Calculated properties

Task: estimate the r2SCAN+rVV10 result for Ba2InSb2F (P42/mcm).
Answer: volume per atom 32.5 Å³/atom

Task: estimate the r2SCAN+rVV10 result for BaSrCdTe3 (Pnma).
Answer: volume per atom 35.9 Å³/atom

Task: estimate the DFT-r2SCAN result for BaAu₃Ga₄ (P4/mmm).
Answer: volume per atom 21.5 Å³/atom

Q: What does r2SCAN+rVV10 give for NdAgCl₄ (P1̄)?
A: The volume per atom is 25.5 Å³/atom.

Q: What does DFT-r2SCAN give for Pr₅Si₄ (P6/mmm)?
A: The volume per atom is 26.1 Å³/atom.
Measurements on Pr5Si4 (P41212) find a volume of 25.97 Å³/atom (diffraction).

Task: estimate the DFT-r2SCAN result for LiMn₂Si₂Te₆ (R3̄).
Answer: volume per atom 28.5 Å³/atom

Q: What does DFT-r2SCAN give for V₁₃In₂ (P4/mmm)?
A: The volume per atom is 15.1 Å³/atom.

Q: What does r2SCAN+U+rVV10 give for Mo2Tc2O13 (Cmc21)?
A: The volume per atom is 13.2 Å³/atom.

Task: estimate the DFT-PBEsol result for SrYZr₈C₃N₇ (P2/m).
Answer: volume per atom 12.7 Å³/atom

Task: estimate the r2SCAN+U result for Cu₃VO₄ (copper(I) vanadate) (C2/c).
Answer: volume per atom 11.5 Å³/atom

Task: estimate the DFT-r2SCAN result for Bi₉VO₁₆ (P4/n).
Answer: volume per atom 16.3 Å³/atom

Q: What does DFT-r2SCAN give for Zr₂SbN₂ (P6₃/mmc)?
A: The volume per atom is 16.9 Å³/atom.

Q: What does DFT-r2SCAN give for YHfN2 (I41/amd)?
A: The volume per atom is 12.9 Å³/atom.

Q: What does DFT-r2SCAN give for Sr₂La₂O₅ (R3̄m)?
A: The volume per atom is 17.0 Å³/atom.

Q: What does DFT-r2SCAN give for Ti₈VB₁₈ (R3̄m)?
A: The volume per atom is 8.4 Å³/atom.

Q: What does DFT-r2SCAN give for LaOs₃IrAs₁₂ (R3̄)?
A: The volume per atom is 18.5 Å³/atom.